Simulation summary

wurtzite GaP, (11-20) facet, film thickness 5.8 Å / HSE06@PBE / computed bandgap energy: 1.82 eV; vs experimental value: GaP (P63mc): band gap = 2.19 eV (nanostructure, film, 10 K, photoluminescence excitation)